First-principles data

At the DFT (PBEsol) level, cubic ScRhNiGa (F-43m) (remark: without LO-TO splitting) shows a highest optical phonon frequency at Γ of 267 cm⁻¹.
At the HSE06 hybrid DFT level, HfW2Si6 (C222) shows a computed band-gap energy of 0.00 eV.
According to AM05, BaIn2Sb (P4mm) has a ρλ figure of merit for basal-plane transport of 28.74 10⁻¹⁶ Ω m² and an out-of-plane (c-axis) ρλ product of 238.7 10⁻¹⁶ Ω m².
At the SOGGA level, tetragonal Ta2Ti2GeSi (P4mm) shows a K_0 of 187 GPa.
At the r2SCAN meta-GGA level, HfTi2AlB (P4/mmm) shows a V/N of 16.5 A^3/atom.
According to r2SCAN meta-GGA, monoclinic KTlS5 (Cm) has an average electron effective mass of 0.81 m0.
According to DFT (PBEsol), beta-V2N (P-31m) has a N(E) within ~0.4 eV of E_F of 0.602 states/eV per atom and a frequency of the highest optical mode at Γ in the computed cell of 690.5 cm⁻¹.
According to DFT (PBEsol), cubic MgZrAuAg (F-43m) has a V/N of 18.3 A^3/atom.
According to r2SCAN meta-GGA, orthorhombic Mn3Co5RuBi3 (Imm2) has a N(E) within ~0.4 eV of E_F of 0.388 states/eV per atom, a spin polarisation in the vicinity of the Fermi level of 42.08 %, a frequency of the highest optical mode at Γ in the computed cell of 226.7 cm⁻¹, a largest local spin magnetic moment μ_spin of 3.758 μ_B and a mixing energy relative to MnRu2Bi and MnCo2Bi in the Fm-3m structure of 11.93 meV per atom.
At the r2SCAN meta-GGA level, AuCd-type MoIr (uniaxial [001] strain of -3%) (remark: without LO-TO splitting) shows a highest optical phonon frequency at Γ of 243 cm⁻¹.
According to MACE-MPA-0 (machine-learned potential), GaAlN2 (P4/nmm) (at 5 GPa) has a V/N of 8.8 A^3/atom.
According to SG4, cubic Na3SeO4H (P-43m) has a Voigt–Reuss–Hill shear modulus of 15.35 GPa, a Young's modulus (Voigt–Reuss–Hill average) of 40.31 GPa, an elastic stiffness c11 of 50.12 GPa, an elastic stiffness c12 of 28.89 GPa and an elastic stiffness c44 of 19.65 GPa.
At the DFT (PBEsol) level, thortveitite-type Sc2Ge2O7 (C2/m) shows a V/N of 12.4 A^3/atom.
At the DFT (PBEsol) level, monoclinic Cs2H2S (C2/c) shows a wavenumber of the lowest-lying optical phonon at the Brillouin zone centre (negative if imaginary) of -88.60 cm⁻¹, an average ε_∞ of 3.935 and a mean long-wavelength refractive index of 1.984.
According to DD-PBE0, hexagonal YTlSe2 (P63/mmc) (+2% biaxial strain in (0001), no Poisson relaxation) has a computed band-gap energy of 1.97 eV.
According to r2SCAN meta-GGA, monoclinic K5AuCl4 (C2/m) has a hole effective mass (harmonic mean over directions) of 2.146 m0.
At the DFT (PBEsol) level, tetragonal AgCuIn (I4mm) ((100) biaxial strain, ε = -3%) shows a V/N of 16.4 A^3/atom.
At the RPA@r2SCAN level, cubic Zr2RuPd (Fm-3m) shows an E_f of -0.61 eV per atom.
At the GFN1-xTB (tight binding) level, tetragonal SnSi2 (I41/amd) ((110) biaxial strain, ε = +1.6%) shows a V/N of 25.3 A^3/atom.
At the r2SCAN+rVV10 level, rock-salt PbSe (under +2.25% shear between [110] and [001]) shows a strain energy per atom of 0.819 meV per atom and a shear stress τ of 0.403 GPa.
At the MS2 level, trigonal CdP2 (P-3m1) shows a N(E) within ~0.2 eV of E_F of 0.146 states/eV per atom.
According to HSE06+BSE, rhombohedral Ca2CN2O (R-3m) has an E_B of the lowest-lying direct exciton of 1.057 eV, an energy of the first bright exciton of 4.454 eV and an index of refraction n at a wavelength of 589 nm accounting for electron-hole attraction of 1.919.
At the HLE17 level, monoclinic Be2Sn2P3As (C2) ((001) biaxial strain, ε = -1.2%) shows a computed lowest direct band-gap energy E_dir of 1.663 eV.
According to PET-MAD-S 1.6+D3(BJ) (machine-learned potential), orthorhombic BaAl2Te4 (Cccm) has an E_f of -1.08 eV per atom.
According to MACE-MPA-0 (machine-learned potential), SrCaSnO4 (Pmc21) has a Voigt–Reuss–Hill shear modulus of 52.83 GPa, a Young's modulus (Voigt–Reuss–Hill average) of 136.4 GPa, a frequency of the highest optical mode at Γ in the computed cell of 564.2 cm⁻¹, a mixing energy relative to Ca2SnO4 and Sr2SnO4 in the Pbam structure of 9.974 meV per atom, a Poisson's ratio (Hill) of 0.291 and a longitudinal sound velocity v_l (polycrystalline) of 5.927 km s⁻¹.
At the r2SCAN meta-GGA level, V2Pd (P4/nmm) (at 2 GPa) shows a V/N of 13.7 A^3/atom.
When CdO (Fm-3m) is measured, the highest zone-centre phonon is 262 cm⁻¹ (rocksalt, infrared measurements). According to r2SCAN meta-GGA, monteponite (CdO) (remark: without LO-TO splitting) has a highest optical phonon frequency at Γ of 264 cm⁻¹.
According to MACE-MPA-0 (machine-learned potential), tetragonal In5P2As3 (I-4m2) has a V/N of 28.4 A^3/atom.
At the r2SCAN meta-GGA level, K3SbSe3 (R3m) shows a static ε_r of 8.2.
According to MS1, tetragonal Sc2VZn (P4/mmm) (in the Sc2NbZn lattice) (remark: doubtful) has an average v_F of 2.555 10⁵ m/s.
According to rigid-ion Morse (force field), rutile SnO2 (under +2.4% shear between [001] and [110]) has a strain energy per atom of 2.699 meV per atom and a shear stress τ of 3.011 GPa.
According to r2SCAN meta-GGA, GaAl2As3 (C222) has a K_0 of 75 GPa.